{"compound": "lithium oxide (Li₂O)", "space_group": "Fm-3m, cubic", "system": "+3.6% isotropic strain within the (110) plane", "method": "PBEsol", "calculated smallest direct gap [eV]": 4.798}
{"compound": "GeSiO4", "space_group": "F-43m", "system": "on the lattice of HfSiO4", "method": "HSE06@PBE", "calculated smallest direct gap [eV]": 3.191}
{"compound": "β-Si3N4", "space_group": "P63/m", "system": "started as P63/m", "method": "PET-OMat-S (machine-learned potential)", "volume [Å³ per atom]": 10.6, "experimental value": "volume 10.39 Å³/atom (150 K, diffraction)"}
{"compound": "HfPtS4", "space_group": "P2/m", "system": "-3.6% biaxial strain in the (100) plane, other dimensions held", "method": "PBE", "hole mass (harmonic mean over directions) [m_e]": 0.541}
{"compound": "CdHgSTe", "space_group": "P3m1, trigonal", "method": "PBEsol", "remark": "doubtful", "shear modulus (Hill average) [GPa]": 12.20, "Young's modulus (Hill average) [GPa]": 33.73, "elastic constant C11 [GPa]": 62.88, "elastic constant C12 [GPa]": 41.90, "elastic constant C13 [GPa]": 34.08, "elastic constant C33 [GPa]": 83.19}
{"compound": "titanium dioxide-II", "method": "PBEsol", "density [g/cm³]": 4.355, "mean distance to the nearest neighbour [Å]": 1.868, "lattice constant a [Å]": 4.539, "lattice constant b [Å]": 5.497, "lattice constant c [Å]": 4.881, "mean distance from the Ti site to its 7 nearest neighbours [Å]": 2.130, "experimental value": "density 4.33 g/cm³ (columbite TiO2-II), a = 4.531, b = 5.501, c = 4.906 Å (powder, on the paper's own axes)"}
{"compound": "GaAlSb₂", "space_group": "R3m, rhombohedral", "method": "PBE+D3", "calculated band gap [eV]": 0.24}
{"compound": "HgS₂", "space_group": "Pa-3, cubic", "method": "PBE+D3(BJ)", "volume [Å³ per atom]": 22.2}
{"compound": "TaSbO5", "space_group": "Pm", "method": "PET-OMAD-S (machine-learned potential)", "shear modulus (Hill average) [GPa]": 64.26, "Young's modulus (Hill average) [GPa]": 172.5, "Poisson's ratio (Hill average)": 0.342, "longitudinal speed of sound in a polycrystal [km/s]": 6.385, "transverse speed of sound in a polycrystal [km/s]": 3.126, "elastic Debye temperature [K]": 435.7}
{"compound": "PtCu₄Al₂", "space_group": "R3m, rhombohedral", "system": "uniaxial strain ε = +1.6% along [0001]", "method": "PBEsol", "density of states within about 0.2 eV of the Fermi level [states/eV per atom]": 0.336, "energy relative to the unstrained cell [meV/atom]": 1.579, "uniaxial stress, positive in tension [GPa]": 2.734}
{"compound": "Mg₂Cd₂SeTe₃", "space_group": "Amm2, orthorhombic", "method": "PBEsol", "hole mass (harmonic mean over directions) [m_e]": 0.266}
{"compound": "chromium tantalate (CrTaO₄)", "space_group": "Pmn2₁, orthorhombic", "method": "PBEsol", "lowest optical phonon at the zone centre (negative if imaginary) [cm⁻¹]": 45.30}